Computed values

crystal  symmetry  case  functional  remark  result  expt.
Ga$_2$AlN$_3$  Imm2, orthorhombic  -  rSCAN  -  volume per atom 11.0 A^3/atom  -
YInN$_2$  P-3m1, trigonal  under an applied pressure of 2 GPa  DFT (PBEsol)  -  a-axis length 3.368 Å; length of lattice vector c 16.22 Å; ρ 7.243 g/cm^3; mean nearest-neighbour distance 2.363 Å; shortest In–X distance (X in the first shell) 2.349 Å; distance from indium to the furthest atom in its first coordination sphere 2.351 Å  -
dhcp cobalt  -  -  DFT (PBE)  -  mean density of states in a window of roughly ±0.2 eV centred on E$_F$ 0.926 states/eV per atom; average v$_F$ 3.243 10⁵ m/s; near-E$_F$ spin polarization -67.00 %; maximum local spin moment 1.667 μ_B  Co (phase not stated): ordered moment 1.71 μB (for Co, net of 3d and 4s parts, neutron diffraction)
Nb$_6$InPb  Pm-3, cubic  (001) in-plane biaxial strain of -3%  DFT (PBEsol)  -  ρ 10.24 g/cm^3; mean nearest-neighbour distance 2.618 Å; shortest In–X distance (X in the first shell) 2.884 Å; distance from indium to the furthest atom in its first coordination sphere 2.982 Å; out-of-plane strain normal to (001) 3.199 %  -
silicon-XII  -  -  DFT (PBE)  -  bulk modulus 80 GPa  bulk modulus 108 GPa (Si-XII (r8), pressure derivative fixed at 5, compression)
NaLiCu$_2$Se$_2$  P4mm, tetragonal  -  DFT (PBEsol)  -  volume per atom 17.3 A^3/atom  -
Au$_8$O$_3$S  P-42m, tetragonal  (001) in-plane biaxial strain of -1.6%  HSE06@PBE  -  calculated energy band gap 1.38 eV  -
Pb2HgSe2Te  Immm  -  PBE+SOC  doubtful  mean density of states in a window of roughly ±0.2 eV centred on E$_F$ 0.288 states/eV per atom  -
STO  Amm2, orthorhombic  uniaxial strain ε = +0.8% along [100]  r2SCAN meta-GGA  -  calculated E$_g$^dir 2.705 eV  unstrained SrTiO3 (Pm-3m): smallest direct gap 3.85 eV (spectroscopic ellipsometry at room temperature)
In2AlP2As  P3m1  -  r2SCAN meta-GGA  -  E$_f$ -0.46 eV per atom  -
ScTiTaO$_6$  P4$_2$nm, tetragonal  constrained to the AlTiTaO$_6$ lattice  LAK  -  calculated E$_g$^dir 3.315 eV  -
Al$_6$Te$_2$Se$_3$S  Cm, monoclinic  -  PBE+D3(BJ)  doubtful  electron band mass 0.42 m_0  -
HZO  P-4m2, tetragonal  -  HSE06@PBE  -  calculated energy band gap 6.34 eV  -
GdNiAl$_9$  P6$_3$/mmc, hexagonal  -  PBE+U  -  a-axis length 7.531 Å; length of lattice vector c 7.881 Å  -
ZrZn$_3$  Pm-3m, cubic  -  DFT (PBEsol)  -  stiffness matrix element C44 78.59 GPa; ν (Hill average) 0.295; polycrystalline P-wave velocity 4.911 km/s; polycrystalline transverse sound velocity 2.648 km/s; elastic-constant Debye temperature T$_D$ 348.6 K  -
VCr$_3$Si$_4$  R3, rhombohedral  (0001) in-plane biaxial strain of +1.6%  PW91  -  mean density of states in a window of roughly ±0.2 eV centred on E$_F$ 0.971 states/eV per atom; strain energy E$_s$ 6.784 meV/atom; mean in-plane normal stress in the tension-positive convention 5.556 GPa  -